Computed values

At the PBE0@PBE level, B2AsSb (R3m) (+3% uniaxial strain along [0001], other dimensions held) shows a calculated E_g of 1.8 eV.

At the PET-OMAD-S (machine-learned potential) level, ordered AlAs0.25P0.75 (P-43m) shows a longitudinal sound speed in the polycrystalline material of 6.973 km/s, a v_t (polycrystal) of 3.851 km/s and a θ_D from the mean sound velocity of 462.8 K.

At the GW (G0W0@PBE) level, BN (F-43m) (+2% biaxial strain in the (001) plane) shows a calculated smallest direct gap of 10.56 eV. Experiment gives BN (hexagonal (h-BN), P63/mmc) a smallest direct gap of 6.4 eV (film, 300 K, photocurrent spectroscopy).

According to GW (G0W0@PBE), B3 aluminium phosphide ((001) plane strained biaxially by -3%) has a calculated E_g of 2.0 eV. Experimentally, unstrained AlP (F-43m) has a band gap of 2.45 eV (300 K, indirect).

At the HSE06@PBE level, AgInTe2 (I-42d) shows a calculated E_g of 0.9 eV. When it is measured, the band gap is 1.0 eV (approximate).

At the DFT (LDA) level, wurtzite boron phosphide shows a m_e* of 0.34 mₑ. In the lab, BP (zincblende, F-43m) shows an electron mass of 0.67 m_e (300 K).

At the DFT-PBEsol level, L12 PtCu3 shows an average DOS within approximately ±0.2 eV of the Fermi level of 0.449 states/eV per atom, a VRH shear modulus G of 64.74 GPa, a Young's modulus (Voigt–Reuss–Hill average) of 175.1 GPa, a single-crystal elastic constant C11 of 243.9 GPa, a single-crystal elastic constant C12 of 174.1 GPa and a single-crystal elastic constant C44 of 97.80 GPa.

According to DFT-PBEsol, Sc3AlC (Pm-3m) (lattice parameters set to Ti3AlC values) has a calculated E_g of 0.0 eV.

According to DFT-r2SCAN, rock-salt NaBr (Fm-3m) (-0.5% biaxial strain in the (110) plane) has a m_e* of 0.33 mₑ.

At the DFT-PBEsol level, tr3-calcium disilicide (pressure: 4 GPa) shows a volume change of -5.327 %.

At the DFT-PBEsol level, scheelite strontium tungstate (I4_1/a) shows a volume of 14 Å^3/atom.

At the DFT (LDA) level, KCu2Se2 (I4/mmm) shows an average DOS within approximately ±0.2 eV of the Fermi level of 0.497 states/eV per atom.

At the PET-OMAD-S (machine-learned potential) level, breithauptite (nickel antimonide) shows a bulk modulus of 114 GPa.

According to DFT-r2SCAN, Ti (P6/mmm) (at 8 GPa) has a resistivity–mean free path product in the basal plane of 14.23 10⁻¹⁶ Ω m² and a ρλ figure of merit for c-axis transport of 15.23 10⁻¹⁶ Ω m².

According to PET-OMAD-S (machine-learned potential), Y4PS3 (Pm-3m) has a VRH shear modulus G of 45.90 GPa, a Young's modulus (Voigt–Reuss–Hill average) of 117.9 GPa, a maximum zone-centre vibrational frequency of the computational cell of 310.9 1/cm, a formation energy referenced to the Fm-3m phases of YS and YP of -34.95 meV/atom, an isotropic Poisson ratio (VRH) of 0.284 and a longitudinal sound speed in the polycrystalline material of 5.616 km/s.

According to DFT-PBEsol, CaCl2 (calcium chloride) (Fm-3m) has a ρ of 2.536 g cm⁻³, a mean nearest-neighbour distance of 2.868 angstrom, an a-axis length of 6.624 angstrom and a mean distance d_avg of the 8 nearest atoms from the Ca site of 2.868 angstrom. Experimentally, CaCl2 (Pnnm) has a density of 2.15 g/cm³ (given as specific gravity).

According to PET-OMAD-S (machine-learned potential), TiCuAl (I4mm) has a VRH shear modulus G of 58.76 GPa, a Young's modulus (Voigt–Reuss–Hill average) of 151.4 GPa, an isotropic Poisson ratio (VRH) of 0.288, a longitudinal sound speed in the polycrystalline material of 6.028 km/s, a v_t (polycrystal) of 3.287 km/s and a θ_D from the mean sound velocity of 451.9 K.

According to DFT-r2SCAN, antifluorite rubidium selenide (Fm-3m) (remark: doubtful) has a m_h* (harmonic average over directions) of 2.673 mₑ.

According to GFN1-xTB (tight binding), Sn5Si3 (P-43m) has a volume of 29 Å^3/atom.

At the r²SCAN+rVV10 level, TiNb2Ru3 (P4/mmm) (remark: doubtful: it includes the strain energy of another functional's geometry) shows a formation energy of -0.4 eV per atom.

According to GFN1-xTB (tight binding), cubic boron arsenide (F-43m) (+3% uniaxial strain parallel to [111]) has a m_h* (harmonic average over directions) of 0.213 mₑ, an E(ε) − E(0) of 12.12 meV/atom and a uniaxial tensile stress (negative in compression) of 9.681 GPa.

At the DFT-PBEsol level, WMoN (I-4m2) (lattice parameters set to TiMoN values) shows a mean nearest-neighbour distance of 2.085 angstrom and a mean distance d_avg of the 3 nearest atoms from the W site of 2.091 angstrom.

According to PET-OMat-S+D3(BJ) (machine-learned potential), Mg2PI (R-3m) has a bulk modulus of 48 GPa.

According to DFT-r2SCAN, antifluorite magnesium stannide has a formation energy of -0.3 eV per atom. As measured, Mg2Sn (Fm-3m) has a formation enthalpy of -76.57 kJ/mol.

At the PET-OMAD-S (machine-learned potential) level, rutile-type osmium dioxide ((001) plane strained biaxially by +3%) shows an E(ε) − E(0) of 21.48 meV/atom and a mean in-plane stress σ_∥ (positive = tensile) of 9.688 GPa.

According to DFT-r2SCAN, Na (sodium) (Im-3m) has a volume of 38 Å^3/atom. Measurements on it find a volume of 39.49 Å³/atom (293 K, diffraction).

According to PBE+D3(BJ), hexagonal cadmium telluride has a m_e* of 0.07 mₑ. Measurements on CdTe (F-43m) find an electron mass of 0.11 m_e (density-of-states).

According to DFT-PBE, Al2Ge (I4/mcm) (lattice parameters set to Hf2Ge values) has an average DOS within approximately ±0.2 eV of the Fermi level of 0.421 states/eV per atom.

At the DFT-r2SCAN level, HfVGe2 (P4/mmm) (remark: not the ground state; doubtful) shows a lowest zone-centre optic mode frequency (negative when imaginary) of 91.42 1/cm.

According to DFT-PBE, Bi2O2Se (bismuth oxyselenide) (I4/mmm) ((001) plane strained biaxially by +1.5%) has a m_h* (harmonic average over directions) of 0.493 mₑ. Measurements on unstrained Bi2O2Se (I4/mmm) find a hole mass of 0.3 m_e (single crystal, transverse, ARPES).

According to DFT-PBEsol, TaTi2B6 (R-3m) has a bulk modulus of 285 GPa.

According to MACE-MPA-0 (machine-learned potential), Ba2N (dibarium nitride) (R-3m) has a volume of 36 Å^3/atom. Experimentally, Ba2N (R-3m) has a volume of 35.03 Å³/atom (293 K, diffraction).